Calculated properties

crystal & symmetry & case & lab value & theory & remark & result \\
\hline
Ni & Im-3m, #229 & - & Ni (Fm-3m): ordered moment = 0.6 μB (for Ni, reduced to saturation at 0 K) & AM05 & - & electronic DOS in a window of about ±0.2 eV centered on the Fermi energy 1.745 states/eV per atom; average vF 2.524 10⁵ m/s; DOS spin polarization near EF -68.82 %; largest single-site spin moment (m_max) 0.598 Bohr magnetons \\
InAlPSb & P3m1, #156 & - & - & r²SCAN & - & electronic DOS in a window of about ±0.2 eV centered on the Fermi energy 0.021 states/eV per atom \\
RuFe2Pt & P4/mmm, #123 & - & - & PBEsol & not the ground state & electronic DOS in a window of about ±0.2 eV centered on the Fermi energy 1.653 states/eV per atom; DOS spin polarization near EF -21.46 %; largest single-site spin moment (m_max) 2.929 Bohr magnetons \\
Na2PbSnO4 & P-6m2, #187 & - & - & PBEsol & - & electronic DOS in a window of about ±0.2 eV centered on the Fermi energy 0.089 states/eV per atom \\
CrMoN2 & P-3m1, #164 & under biaxial strain of +2% in the (0001) plane, other dimensions fixed & - & PW91 & - & electronic DOS in a window of about ±0.2 eV centered on the Fermi energy 0.690 states/eV per atom; average vF 4.240 10⁵ m/s \\
alpha′-Ag3In & Pm-3m, #221 & - & - & PBEsol & - & electronic DOS in a window of about ±0.2 eV centered on the Fermi energy 0.295 states/eV per atom; average vF 12.23 10⁵ m/s \\
TiSSe & - & two-dimensional crystal, biaxial strain ε∥ = +1% & - & LDA & - & electronic DOS in a window of about ±0.2 eV centered on the Fermi energy 0.262 states/eV per atom; elastic strain energy 1.397 meV per atom; mean in-plane 2D stress (positive = tensile) 0.759 N/m \\
CuCrNI & R3m, #160 & external pressure of 4 GPa & - & LDA & not the ground state & electronic DOS in a window of about ±0.2 eV centered on the Fermi energy 0.648 states/eV per atom; average vF 2.235 10⁵ m/s; DOS spin polarization near EF 52.13 %; largest single-site spin moment (m_max) 2.625 Bohr magnetons \\